compound, space group, system, measured, method, remark, result
wurtzite aluminium antimonide, -, "biaxial ε_∥ = +2.25%, (0001) plane", unstrained AlSb (F-43m): hole mass = 0.4 m_e, MS2, -, hole conductivity effective mass (directional harmonic mean) 0.224 m_0; E_strain 11.49 meV/atom; avg. in-plane stress (+ = tension) 2.712 GPa
niobium(IV) selenide, -, "sheet, in the NbS2 lattice", -, DFT-PBE, -, computed bandgap energy 0.00 eV
Hg4ICl7, "Pm, no. 6", -, -, PET-OMat-S (machine-learned potential), doubtful: it relaxed to a cell whose proportions differ from the given one's by over 8%, E_f -0.66 eV atom⁻¹
RuNi, "P4/mmm, no. 123", -, -, RPBE, -, N(E) within ~0.2 eV of E_F 1.433 states/eV per atom; Fermi-surface average of v_F 3.547 10⁵ m/s
SnPdMgLi, "F-43m, no. 216", -, volume = 16.54 Å³/atom (diffraction), DFT-PBE, -, volume per atom 17.3 Å³ per atom
CrW3O12, "R-3, no. 148", -, -, PET-OMAD-S (machine-learned potential), -, minimum optical phonon frequency ω_min at the Γ point (imaginary modes negative) -383.2 cm-1
Pb2TiBeSr, "P4/nmm, no. 129", "biaxial ε_∥ = -1.5%, (001) plane", -, DFT-PBE, doubtful, total magnetic moment per atom 0.00 μB per atom
NiAs-type nickel monotelluride, "P6_3/mmc, no. 194", uniaxial [0001] strain of -2%, -, DFT (LDA), -, N(E) within ~0.2 eV of E_F 0.600 states/eV per atom; E_strain 2.994 meV/atom; stress along the uniaxial loading direction (positive for tension) -2.758 GPa
anatase-type SnO2, I41/amd, -2% uniaxial strain along [110], -, DFT-PBEsol, -, average transverse strain 0.810 %
InGa4AlN6, Cm, -, -, revPBE, -, conduction-band effective mass 0.17 m_0
SnZrBa2O6, "Fm-3m, no. 225", -, -, rigid-ion Morse (force field), without LO-TO splitting, highest optical phonon frequency at Γ 875 cm-1
Ge3Si3N8, Cc, -, -, DFT (LDA), doubtful, hole conductivity effective mass (directional harmonic mean) 1.389 m_0